We ran BLYP on a Mg4ZnSe5(100) slab [I-4m2, no. 119] (8.3 Å slab) (remark: doubtful: it includes the strain energy of another functional's geometry) and found that its surface energy σ is 0.4 J/m^2.
When a Ba3In2O4S2(101) slab [I4/mmm, no. 139] (8.4 Å slab) is calculated with DFT (r2SCAN), the surface energy σ is 0.8 J/m^2.
When Hf2ZnC [R-3m] is calculated with DFT-PBEsol (remark: without LO-TO splitting), the maximum zone-center phonon frequency (no LO-TO splitting) is 591 cm⁻¹.
When neutral copper in an interstitial position in barium metaniobate [C2/m, no. 12] (27-atom host supercell) is calculated with DFT (r2SCAN), the theoretical width of the largest electronic gap close to EF is 1.618 eV and the theoretical energy separation between the highest filled and lowest empty states is 0.114 eV. As measured, undoped BaNb2O6 (C2221) has a band gap of 3.84 eV (powder, diffuse reflectance).
We ran SevenNet-0 (machine-learned potential) on an Ag4CuIn3(11-20) slab [P3m1, no. 156] (4.6 Å slab) and found that its surface energy σ is 0.5 J/m^2.
We ran PET-OMat-S (machine-learned potential) on the neutral indium self-interstitial in In3PSb2 [P-3m1, no. 164] (vs. pure elements, 24 atoms/cell) and found that its E_form is 1.0 eV.
When a BaCuAs(100) slab [I41md, no. 109] (6.6 Å slab) is calculated with DFT (r2SCAN), the theoretical band gap Eg is 0.0 eV.
When a ZrAu2Ga(110) slab [Fm-3m, no. 225] (4.6 Å slab) is calculated with HISS (remark: doubtful: it includes the strain energy of another functional's geometry), the surface energy σ is 1.2 J/m^2.
When a CdC4N2H4Cl2(100) slab [C2/m, no. 12] (17.3 Å slab) is calculated with DFT (LDA), the ionization potential is 6.6 eV.
When a MgYPd4Sn2(10-10) slab [R-3m, no. 166] (6.7 Å slab) is calculated with HISS (remark: doubtful: it includes the strain energy of another functional's geometry), the surface energy σ is 1.3 J/m^2.
We ran DFT (LDA) on the (001) surface of SrCu2In5 [C2/m] (12.1 Å film) and found that its electron work function is 4.3 eV.
We ran LAK on nitrogen replacing oxygen in CrGaB2O6 [R-3, no. 148] (on 1 of 24 sublattice sites) (remark: doubtful) and found that its total spin moment per cell is 11 Bohr magnetons and its largest on-site spin moment is 2.873 Bohr magnetons.
We ran DFT (r2SCAN) on a Ba2Mn3As2O2(100) slab [I4/mmm, no. 139] (5.9 Å slab) (remark: not the ground state) and found that its electron work function is 2.7 eV.
When a Mg5La2Sc(100) slab [I4/mmm, no. 139] (5.0 Å slab) is calculated with MACE-MPA-0 (machine-learned potential), the surface energy σ is 0.7 J/m^2.
When CuIrS2 [C2/m, no. 12] is calculated with DFT (r2SCAN) (remark: doubtful), the electron band mass is 0.44 m_0.
We ran hybrid DFT (HSE06) on aluminum replacing germanium (site 1 of 6) in Ge3Si [R3m, no. 160] (on 1 of 24 sublattice sites) (remark: doubtful: it includes the strain energy of another functional's geometry) and found that its substitution energy E_sub is 0.5 eV.
We ran vdW-DF-cx on a Ti3Ru2(110) slab [P4/mmm, no. 123] (6.5 Å slab) and found that its D(E) averaged from about 0.2 eV below to about 0.2 eV above EF is 0.944 states/eV per atom.
We ran DFT-PBEsol on RuPd8 [I4/mmm] (remark: doubtful: the cells may be in different spin or electronic states, so their differences needn't come from the stated change) and found that its volume is 14 Å³/atom.
We ran r2SCAN+SOC on cadmium replacing silicon in Mn5Si3-type Y5Si3 (on 1 of 18 sublattice sites) and found that its D(E) averaged from about 0.4 eV below to about 0.4 eV above EF is 0.612 states/eV per atom.
When the neutral zirconium vacancy (site 2 of 5) in HfZr12Al3 [P4/mmm, no. 123] (32-atom host supercell) is calculated with DFT (r2SCAN), the D(E) averaged from about 0.4 eV below to about 0.4 eV above EF is 1.003 states/eV per atom.
We ran r2SCAN+D3(BJ) on a free-standing 2D crystal of TaMo2S3Se3 [Cm, no. 8] (1 monolayer) and found that its enthalpy of formation is -0.9 eV/atom.
We ran optB88-vdW on TaWSSe3 [P-3m1, no. 164] and found that its D(E) averaged from about 0.4 eV below to about 0.4 eV above EF is 0.346 states/eV per atom.
We ran rVV10 on TaSnPtS6 [Cm, no. 8] and found that its D(E) averaged from about 0.2 eV below to about 0.2 eV above EF is 0.379 states/eV per atom.
We ran HISS on Ba2BiNbO6 [C2/m, no. 12] and found that its electron band mass is 0.51 m_0.